Computed values

Within DD-PBE0, KB2BiO6 (R-3, No. 148) is found to have a computed electronic band gap of 4.28 eV.
Hf5Ga2Si3 (R-3m, No. 166) was studied in MACE-MPA-0 (machine-learned potential), where its Hill-averaged shear modulus G_H equals 37.86 GPa, its Young's modulus (Voigt–Reuss–Hill average) equals 100.8 GPa, its single-crystal elastic constant C11 equals 124.3 GPa, its single-crystal elastic constant C12 equals 80.93 GPa, its single-crystal elastic constant C13 equals 88.68 GPa and its single-crystal elastic constant C33 equals 132.5 GPa.
CoTi3Cu4 (P4mm) (+1.8% shear strain between [110] and [001]) was studied in r2SCAN, where its average DOS within approximately ±0.2 eV of the Fermi level equals 0.954 states/eV per atom, its strain energy equals 0.961 meV per atom and its shear component of the stress tensor equals 1.292 GPa.
Within vdW-DF2, CH8N4O4S (P-1, No. 2) is found to have a computed smallest valence-to-conduction band gap at the same k-point of 5.254 eV.
Within TASK, SnCl3Br (Pmn21, No. 31) is found to have an effective mass of electrons of 2.09 mₑ.
Ti4NbW3Cu4 (P-1, No. 2) was studied in PBEsol, where its V/N equals 14.5 Å^3/atom.
Within r2SCAN, In4P2BiSb (Pmm2, No. 25) (under uniaxial strain of -1.5% in the [100] direction) is found to have a longest Bi bond length in the first coordination shell of 2.855 Å and an average lateral strain of 0.400 %.
orthorhombic Sb2S3 (under uniaxial strain of +1.5% in the [001] direction) was studied in TASK, where its effective mass of electrons equals 0.44 mₑ.
bcc In was studied in r2SCAN, where its average DOS within approximately ±0.2 eV of the Fermi level equals 0.452 states/eV per atom and its Fermi-surface average of v_F equals 15.53 10⁵ m/s.
Measurements on C5H5NO3S (P21/c) find a = 5.428 Å (single crystal, 298 K, single-crystal X-ray diffraction, on the paper's own axes). C5H5NO3S (P21/c, No. 14) (4 GPa) was studied in r2SCAN+D3(BJ), where its lattice parameter a equals 4.903 Å, its unit-cell parameter b equals 14.40 Å, its c equals 7.590 Å, its density ρ equals 2.115 g/cm³, its average nearest-neighbour interatomic distance equals 1.192 Å and its minimum distance from C to its nearest neighbors equals 1.072 Å.
Within r2SCAN+rVV10, Mo2VTe6 (C2/m, No. 12) is found to have a ΔE_f of -0.30 eV/atom.
Within HSE06, Ba2ScBiPb2O9 (Cmmm) (on the lattice of Ba2ScBiTi2O9) is found to have an average nearest-neighbour interatomic distance of 2.113 Å and a mean Pb-site bond distance (CN = 6) of 2.019 Å.
Within CHGNet 0.3.0 (machine-learned potential), Ir5Ni3 (I-4m2, No. 119) is found to have a V/N of 13.2 Å^3/atom.
Within r2SCAN, Mo4Co3Ni3 (P3m1, No. 156) is found to have a ΔE_f of 0.27 eV/atom.
Bi4SSeTe4 (R3m, No. 160) (under uniaxial strain of -1% in the [11-20] direction) was studied in r2SCAN+rVV10, where its V/N equals 32.3 Å^3/atom.
Within mBEEF, Fe5CoPt4 (Cmmm, No. 65) is found to have an average DOS within approximately ±0.2 eV of the Fermi level of 0.726 states/eV per atom, a spin polarization around the Fermi energy of -55.98 % and a maximum site-projected spin moment of 3.179 Bohr magnetons.
Lu2CuO4 (I4/mmm) was studied in HSE06 (remark: doubtful: it includes the strain energy of another functional's geometry), where its ΔE_f equals -2.68 eV/atom.
C14H24Si2 (C2/m, No. 12) was studied in HISS, where its computed smallest valence-to-conduction band gap at the same k-point equals 6.143 eV and its hole effective mass (harmonic mean over directions) equals 2.984 mₑ.
Within PET-OMat-S (machine-learned potential), BaSn2Te3 (P-3m1, No. 164) (under uniaxial strain of +2.4% in the [0001] direction) is found to have a V/N of 37.0 Å^3/atom.
TaS2 (R-3m, No. 166) (under uniaxial strain of +1.2% in the [11-20] direction) was studied in vdW-DF, where its computed electronic band gap equals 0.00 eV.
Hg2Zn2Se3Te (C2, No. 5) (in the Cd2Zn2Se3Te lattice) was studied in r2SCAN, where its hole effective mass (harmonic mean over directions) equals 0.110 mₑ.
Within r2SCANh, Pb5S2SeTe2 (I4mm, No. 107) ((110) in-plane biaxial strain of +2%) is found to have a computed smallest valence-to-conduction band gap at the same k-point of 1.365 eV.
When ZnS (F-43m) is measured, the electron mass is 0.2 m_e (infrared cyclotron resonance in pulsed fields). Within PBEsol, ZnS (P3m1, No. 156) is found to have an effective mass of electrons of 0.17 mₑ.
AlTi4Mo5 (P4/mmm) was studied in r2SCAN (remark: doubtful), where its average DOS within approximately ±0.2 eV of the Fermi level equals 1.179 states/eV per atom.